{"formula": "monoclinic ScSb3Se4S2", "sg": "Pm", "xc": "LDA", "volume [Å³ per atom]": 24.2}
{"formula": "cubic MnRuPtAl", "sg": "F-43m", "xc": "HSE06", "volume [Å³ per atom]": 14.0}
{"formula": "Ba2OsBiO6", "sg": "R-3", "case": "+1.5% uniaxial strain along [1-100]", "xc": "r2SCAN", "remark": "not the ground state", "calculated band gap [eV]": 1.00}
{"formula": "tetragonal GaAl2N3", "sg": "I-4m2", "case": "biaxial ε∥ = -2%, (001) plane", "xc": "LDA", "volume [Å³ per atom]": 10.3}
{"formula": "hexagonal Zr2VC", "sg": "P-6m2", "case": "keeping the Zr2TiC lattice", "xc": "r2SCAN+SOC", "density of states within about 0.2 eV of the Fermi level [states/eV per atom]": 1.027}
{"formula": "monoclinic C2H3CuClN", "sg": "P21/m", "case": "keeping the C2H3AuClN lattice", "xc": "HSE06+D3(BJ)", "calculated smallest direct gap [eV]": 4.728}
{"formula": "orthorhombic ScGaAl2N4", "sg": "Pmm2", "case": "biaxial ε∥ = +4.5%, (001) plane", "xc": "DSH", "calculated band gap [eV]": 4.30}
{"formula": "tetragonal ZrAgCu", "sg": "I4mm", "xc": "HSE06", "elastic constant C44 [GPa]": 55.35, "Poisson's ratio (Hill average)": 0.371}
{"formula": "hydrogen bromide phase III", "sg": "Cmc21", "case": "under 1 GPa", "xc": "PET-OMAD-S+D3(BJ) (machine-learned potential)", "volume [Å³ per atom]": 17.8, "measured": "HBr (Cmc21) at ambient pressure: volume 23.36 Å³/atom (diffraction)"}
{"formula": "monoclinic Ti2TaVC4", "sg": "P2/m", "xc": "RPA@r2SCAN", "remark": "doubtful: it includes the strain energy of another functional's geometry", "formation energy [eV per atom]": -0.78}
{"formula": "monoclinic La2CuAl3", "sg": "Cm", "xc": "rVV10", "calculated band gap [eV]": 0.00}
{"formula": "orthorhombic Pb3SnS4", "sg": "Amm2", "xc": "r2SCAN0+SOC", "calculated band gap [eV]": 1.88}